Calculated properties

* La₂FeO₅ (Cmc2₁, no. 36): r²SCAN+U theoretical bandgap 0.00 eV
* AgMnO2 (C2/m): PBE theoretical bandgap 0.55 eV; vs measured: band gap 1.43 eV (powder, indirect optical transition)
* PdGa₂S₄ (P2₁/c, no. 14): HSE06 with spin-orbit coupling theoretical bandgap 2.59 eV
* Tl₂S (Fd3̄m, no. 227): HSE06 theoretical bandgap 0.75 eV; vs measured: Tl2S (R-3): band gap 1.2 eV
* Ba₂ThF₈ (I4/mmm, no. 139): r²SCAN theoretical bandgap 7.54 eV
* PbF₂ (P4/nmm, no. 129): HSE06 theoretical bandgap 5.25 eV; vs measured: PbF2 (phase not stated): band gap 5.8 eV (300 K)
* Ta4Os2B3 (Pmma): PBE theoretical bandgap 0.00 eV
* MgNi (P4/mmm, no. 123): r²SCAN theoretical bandgap 0.00 eV
* La2TiO5 (P21/m): HSE06 theoretical bandgap 5.03 eV
* Bi₂O₃ (P3̄m1, no. 164): HSE06 theoretical bandgap 1.98 eV; vs measured: Bi2O3 (phase not stated): band gap 2.8 eV (n-type)
* RbScCl₃ (P6₃/mmc, no. 194): HSE06 theoretical bandgap 0.00 eV
* BiSe (Pnnm, no. 58): HSE06 theoretical bandgap 0.00 eV